DFT results

Mg2Hg4Se3S3 (P1) was studied in GGA-PBEsol (remark: doubtful: it relaxed to a cell whose proportions differ from the given one's by over 8%), where its formation energy equals -0.57 eV/atom.
FrPtH (Cmcm) was studied in BEEF-vdW, where its formation energy equals -0.23 eV/atom.
MnCo₃Ga₄ (P4/mmm) was studied in r²SCAN (remark: doubtful), where its formation energy equals -0.18 eV/atom.
Pb₄SbBiO (I4mm) was studied in GGA-PBEsol, where its formation energy equals -0.24 eV/atom.
CdSnF₆ (P312) was studied in r²SCAN+D3(BJ), where its formation energy equals -2.65 eV/atom.
Hg2SeTe (I-42d) was studied in GGA-PBEsol, where its formation energy equals -0.17 eV/atom.
K₂CaCdSb₂ (P4̄m2) was studied in r²SCAN, where its formation energy equals -0.79 eV/atom.
TaW₆ (R3̄m) was studied in HSE, where its formation energy equals -0.07 eV/atom.
Within r²SCAN, V₂AlC (R3m) is found to have a formation energy of -0.60 eV/atom. Measurements on V2AlC (P63/mmc) find a formation enthalpy of -188.3 kJ/mol (298 K, from measured equilibrium temperature).
Within PET-MAD-S 1.6+D3(BJ) (machine-learned potential), Sr₂RuH₆ (Fm3̄m) is found to have a formation energy of -0.69 eV/atom.
In₂Ga₂NP₂As (Pmm2) was studied in GGA-PBEsol, where its formation energy equals -0.14 eV/atom.
MoAlN₂ (I4₁/amd) was studied in r²SCAN+rVV10, where its formation energy equals -0.75 eV/atom.
Ca₂Zn₂In (Immm) was studied in PET-MAD-S 1.6 (machine-learned potential), where its formation energy equals -0.41 eV/atom.
TiAg2In4 (P4/mmm) was studied in GGA-PBEsol, where its formation energy equals -0.09 eV/atom.
SO₂ (Ama2) was studied in HSE (remark: doubtful: it includes the strain energy of another functional's geometry), where its formation energy equals -0.84 eV/atom.
Within GGA-PBEsol, TiCoCuIn (F4̄3m) is found to have a formation energy of -0.18 eV/atom.
BeCu2Cl4 (I-42m) was studied in BEEF-vdW, where its formation energy equals -0.95 eV/atom.
Within SevenNet-0 (machine-learned potential), RbBiO2 (C2/c) is found to have a formation energy of -1.39 eV/atom.
Within SevenNet-l3i5 (machine-learned potential), ordered In₀.₄Al₀.₄Ga₀.₂P₀.₈As₀.₂ (Imm2) is found to have a formation energy of -0.42 eV/atom.
Ti2ZnN (R-3m) was studied in mBEEF (remark: doubtful: it includes the strain energy of another functional's geometry), where its formation energy equals -1.08 eV/atom.
Tl₂Ga₂AlAs₅ (R3m) was studied in r²SCAN, where its formation energy equals -0.24 eV/atom.
Within rVV10, Li₂PbGeS₃Se (Cm) (remark: doubtful: it includes the strain energy of another functional's geometry) is found to have a formation energy of -0.89 eV/atom.
BaPbSe2 (P63/mmc) was studied in RPA@r²SCAN, where its formation energy equals -1.44 eV/atom.
Within r²SCAN+SOC, TiIrRhAl (I-4m2) is found to have a formation energy of -1.08 eV/atom.